| Crystal | Symmetry | System | Theory | Remark | Result | measured |
|---|---|---|---|---|---|---|
| kotulskite (PdTe) | P63/mmc | - | optB88-vdW | - | E_form -0.25 eV/atom | formation enthalpy -9 kcal/mol (298 K) |
| Ag2Cr2TiSe6 | P-31m | - | r2SCAN | doubtful: it includes the strain energy of another functional's geometry | E_form -0.74 eV/atom | - |
| ordered Ca3Sn0.5Si0.5O | Fm-3m | - | HSE06 | - | lattice parameter a 6.747 Å; c-axis length 9.543 Å; density ρ 3.205 g/cm^3; average nearest-neighbor distance 2.583 Å | - |
| Mn4CuC2As | P-6m2 | at the lattice parameters of Mn4AuC2As | BEEF-vdW | - | magnetization M 1.09 μB/atom | - |
| Zr3In2S6 | C2/m | -2.25% (010) biaxial strain | AM05 | - | DOS near EF (about ±0.4 eV) 0.382 states/eV per atom | - |
| ordered Al0.5Ga0.5VO4 | Cm | - | MACE-MPA-0 (machine-learned potential) | - | lowest ω_opt(Γ) (< 0 if imaginary) 80.28 cm-1 | - |
| C4H12Br4FeP | F-43m | +2% (001) biaxial strain | TASK | - | calculated bandgap energy 2.32 eV | - |
| ordered MgS0.375Se0.5Te0.125 | P4/mmm | - | LDA | - | calculated minimum vertical band gap 1.662 eV | - |
| C10H4Br2N4S4 | P21/c | at 1 GPa | rVV10 | - | average volume per atom 14.1 Å³/atom | C10H4Br2N4S4 (P21/c) at ambient pressure: volume 15.41 Å³/atom (296 K, diffraction) |
| In3Al2Ga2P2As5 | Cm | - | PBEsol | - | directionally averaged hole effective mass (harmonic mean) 0.121 m_0 | - |
| YS2 | P21/c | - | r2SCAN | - | shear sound speed (polycrystalline) 3.372 km/s; elastic Debye temperature θD 409.9 K | - |
| As4SeO7 | P-1 | - | r2SCAN+D4 | - | calculated bandgap energy 2.77 eV | - |
| ordered AcY2O4I0.5Br0.5 | I4/mmm | at the lattice parameters of Ac2La4O8IBr | r2SCAN | - | average nearest-neighbor distance 2.489 Å; mean distance between the yttrium site and the 4 closest atoms 2.238 Å | - |
| SnPt2SSe5 | P3m1 | +1% (0001) biaxial strain | TM | - | DOS near EF (about ±0.2 eV) 0.114 states/eV per atom | - |
| AsN9 | R-3 | - | DSH | - | calculated minimum vertical band gap 6.262 eV | - |
| WMn2Al | P4/mmm | - | LDA | doubtful | E_form -0.18 eV/atom | - |